Calculated properties

ordered Cd0.5Zn0.5S0.5Se0.5 [P3m1] by PBEsol => elastic constant C13 41.99 GPa, elastic constant C33 117.7 GPa, elastic constant C44 18.08 GPa, Poisson's ratio (Hill) 0.344, vL (polycrystal) 4.159 km s⁻¹, polycrystalline transverse sound velocity 2.029 km s⁻¹
tantalum disilicide [I4/mmm] by PBEsol => elastic constant C13 107.9 GPa, elastic constant C33 432.2 GPa, elastic constant C44 195.9 GPa, Poisson's ratio (Hill) 0.192, vL (polycrystal) 6.539 km s⁻¹, polycrystalline transverse sound velocity 4.037 km s⁻¹ [experiment: TaSi2 (P6222): Poisson's ratio 0.1892 (single crystal, resonant ultrasound spectroscopy)]
InGaS2 [R3m] by LDA => elastic constant C13 16.47 GPa, elastic constant C33 44.33 GPa, elastic constant C44 15.63 GPa
ordered Ge0.125Si0.875 [I-42m] by PBE => elastic constant C13 54.14 GPa, elastic constant C33 147.6 GPa, elastic constant C44 73.08 GPa, Poisson's ratio (Hill) 0.211, calculated Vickers hardness (empirical relation) 9.227 GPa, vL (polycrystal) 7.877 km s⁻¹
LaBiAl2O6 [P-3m1] by PBEsol => elastic constant C13 145.3 GPa, elastic constant C33 251.9 GPa, elastic constant C44 106.3 GPa, Poisson's ratio (Hill) 0.399
NaLiTe [P4/nmm] by r²SCAN => elastic constant C13 15.54 GPa, elastic constant C33 42.57 GPa, elastic constant C44 15.72 GPa, Poisson's ratio (Hill) 0.237, vL (polycrystal) 3.632 km s⁻¹, polycrystalline transverse sound velocity 2.134 km s⁻¹
ordered InSe0.75S0.25 [P3m1] by r2SCAN+D3(BJ) => elastic constant C13 11.67 GPa, elastic constant C33 33.67 GPa, elastic constant C44 8.84 GPa
GeSi13 [R3m] by GFN1-xTB (tight binding) => elastic constant C13 45.30 GPa, elastic constant C33 159.2 GPa, elastic constant C44 40.87 GPa, Poisson's ratio (Hill) 0.268, calculated Vickers hardness (empirical relation) 6.919 GPa, vL (polycrystal) 7.843 km s⁻¹
ordered InAl0.5Ga0.5O3 [R3] by PBE => elastic constant C13 85.60 GPa, elastic constant C33 230.8 GPa, elastic constant C44 67.80 GPa, Poisson's ratio (Hill) 0.290, vL (polycrystal) 6.494 km s⁻¹, polycrystalline transverse sound velocity 3.530 km s⁻¹
AgLi [P4/mmm] by LDA => elastic constant C13 56.76 GPa, elastic constant C33 70.28 GPa, elastic constant C44 37.93 GPa, Poisson's ratio (Hill) 0.389
CuPt-ordered GaP0.5As0.5 [R3m] by PBEsol => elastic constant C13 36.06 GPa, elastic constant C33 159.3 GPa, elastic constant C44 42.53 GPa, Poisson's ratio (Hill) 0.241, calculated Vickers hardness (empirical relation) 7.254 GPa, vL (polycrystal) 5.434 km s⁻¹
RbSr2AsBr2 [P-6m2] by r²SCAN => elastic constant C13 11.18 GPa, elastic constant C33 50.15 GPa, elastic constant C44 13.01 GPa, Poisson's ratio (Hill) 0.263, vL (polycrystal) 3.371 km s⁻¹, polycrystalline transverse sound velocity 1.911 km s⁻¹
InGaN2 [R-3m] by r2SCAN+rVV10 => elastic constant C13 98.93 GPa, elastic constant C33 444.2 GPa, elastic constant C44 116.2 GPa, Poisson's ratio (Hill) 0.275, vL (polycrystal) 6.704 km s⁻¹, polycrystalline transverse sound velocity 3.734 km s⁻¹
ordered InSe0.25S0.75 [P3m1] by PBE+D3(BJ) => elastic constant C13 13.21 GPa, elastic constant C33 37.86 GPa, elastic constant C44 9.61 GPa, Poisson's ratio (Hill) 0.272
ordered In0.5Ga0.5Se [R3m] by PBE+D3(BJ) => elastic constant C13 11.94 GPa, elastic constant C33 35.99 GPa, elastic constant C44 11.23 GPa
NbW2Mo [P4mm] by PBEsol => elastic constant C13 175.0 GPa, elastic constant C33 473.3 GPa, elastic constant C44 108.2 GPa, free-carrier plasma energy averaged over all directions 7.518 eV, intraband plasma energy for polarisation parallel to the basal plane 7.548 eV, bare c-axis plasma frequency ωp,c 7.458 eV